crystal & space group & theory & result & experiment \\
\hline
Rb2LuCl5 & Fddd & DFT-PBE & cell volume per atom 40.7 Å³/atom & - \\
BaFe2O3Se & P-31m & DFT-PBE & cell volume per atom 18.4 Å³/atom & - \\
Sc2Pd & I4/mcm & DFT-PBE & magnetic moment 0.26 Bohr magnetons per atom & - \\
Si8C5N4 & P31m & DFT-PBE & enthalpy of formation -0.50 eV per atom & - \\
BaPdP2 & Cmcm & DFT (r2SCAN) & magnetic moment 0.00 Bohr magnetons per atom & - \\
Au4Al & P4/m & DFT (r2SCAN) & cell volume per atom 18.1 Å³/atom & Au4Al (P213): volume = 16.59 Å³/atom (diffraction) \\
NaTaSe2 & P6_3/mmc & hybrid DFT (HSE06) & calculated energy gap 0.91 eV & - \\
Sc3NiAl5 & Imma & DFT (r2SCAN) & magnetic moment 0.00 Bohr magnetons per atom & - \\